DFT results

Task: estimate the PBEsol result for RuNiGe (P4/nmm).
Answer: C44 37.42 GPa, largest on-site spin moment 0.476 μ_B, orientationally averaged unscreened plasma frequency 3.405 eV, Drude ħω_p (ab-plane component) 3.629 eV, ħω_p,c 2.907 eV and direction-averaged resistivity scaling figure of merit (ρ0λ) 10.60 10⁻¹⁶ Ω m²

Q: What does LDA give for Hf2Pb (I4/mmm, tetragonal)?
A: The lowest optical phonon frequency at Γ (imaginary shown as negative) is 124.2 cm-1.

Q: What does WC give for Mg2PbSnS4 (P2/m, monoclinic)?
A: The theoretical band gap Eg is 0.50 eV.

Task: estimate the r2SCAN+SOC result for manganese(II) telluride (MnTe) (I-4m2, tetragonal).
Answer: magnetic moment per atom 0.00 Bohr magnetons per atom

Q: What does WC give for NbW5Mo2 (I4/mmm, tetragonal)?
A: The density of states within about 0.2 eV of the Fermi energy is 0.500 states/eV per atom.

Q: What does vdW-DF-C09 give for LaBN2 (R-3m)?
A: The mean atomic volume is 16.6 A^3/atom.
As measured, LaBN2 (P-1) has a volume of 12.64 Å³/atom (diffraction).

Task: estimate the r2SCAN result for YAgZnAl2 (I4mm, tetragonal).
Answer: ρλ figure of merit for c-axis transport 14.23 10⁻¹⁶ Ω m²

Task: estimate the PET-OMat-S+D3(BJ) (machine-learned potential) result for Sc3GaN4 (I4/mmm, tetragonal) (at 10 GPa).
Answer: mean atomic volume 10.4 A^3/atom

Task: estimate the MS0 result for MgCdBe4Te6 (P3m1, trigonal).
Answer: hole eff. mass (directional harmonic avg.) 0.404 m_e

Q: What does revTPSS give for wurtzite aluminum nitride (P6_3mc, hexagonal) (+0.5% [0001] uniaxial strain)?
A: The mean atomic volume is 10.5 A^3/atom.
Measurements on unstrained AlN (P63mc) find a volume of 10.43 Å³/atom (diffraction).

Q: What does HSE06 give for ScZrAl (P4/nmm, tetragonal)?
A: The mean atomic volume is 21.0 A^3/atom.

Q: What does HISS give for stannite-type CZTSe (-0.8% [110] uniaxial strain)?
A: The mean atomic volume is 23.0 A^3/atom.
In experiments on unstrained Cu2ZnSnSe4 (I-42m), the volume is 22.93 Å³/atom (diffraction).

Task: estimate the PBEsol result for thallium(I) arsenate (Tl3AsO4) (P6_3, hexagonal).
Answer: mean atomic volume 21.0 A^3/atom

Q: What does r2SCAN give for SrAg2PbCl6 (R-3, rhombohedral) (at 3 GPa)?
A: The lowest optical phonon frequency at Γ (imaginary shown as negative) is 35.32 cm-1, the mean clamped-ion dielectric constant is 3.674, the mean long-wavelength refractive index is 1.917 and the double refraction (ne − no) is 0.063.

Task: estimate the MACE-MPA-0 (machine-learned potential) result for ScTiNi4Al2 (P4/mmm, tetragonal).
Answer: mean atomic volume 13.3 A^3/atom

Q: What does WC give for NiAs-type PtSn (P63/mmc)?
A: The density of states within about 0.2 eV of the Fermi energy is 0.378 states/eV per atom and the mean Fermi velocity ⟨vF⟩ is 9.607 10⁵ m/s.

Q: What does r2SCAN+D3(BJ) give for BiSb3Te6 (Pm, monoclinic)?
A: The theoretical minimum direct energy gap is 0.405 eV.
In the lab, BiSb3Te6 (alloy, R-3m) shows a band gap of 0.17 eV (FTIR absorption edge).

Task: estimate the HSE06 result for SrS2 (I4/mcm).
Answer: theoretical minimum direct energy gap 3.017 eV

Task: estimate the HSE06 result for Rb2MoO2S2 (C2/c, monoclinic).
Answer: mean atomic volume 27.0 A^3/atom

Task: estimate the PET-OMat-S (machine-learned potential) result for La5YAu4In2 (I4mm, tetragonal).
Answer: bulk modulus 60 GPa

Task: estimate the SCAN+rVV10 result for TlInS (P3m1, trigonal) (remark: doubtful).
Answer: density of states within about 0.4 eV of the Fermi energy 0.215 states/eV per atom

Task: estimate the WC result for C54 titanium digermanide (Fddd, orthorhombic) (-1.5% [001] uniaxial strain).
Answer: density of states within about 0.2 eV of the Fermi energy 0.353 states/eV per atom

Task: estimate the HISS+SOC result for Ba2Ag2SeTeH2 (P4mm, tetragonal).
Answer: C13 30.20 GPa, C33 39.33 GPa, C44 28.88 GPa, VRH Poisson's ratio 0.268, polycrystalline longitudinal elastic wave velocity vl 3.310 km/s and polycrystalline transverse sound velocity 1.864 km/s

Q: What does rVV10 give for TiMoS2Te2 (P3m1, trigonal) (applied [11-20]–[0001] shear of +4.5%) (remark: without LO-TO splitting)?
A: The highest-frequency Γ mode without LO–TO splitting is 374 cm-1.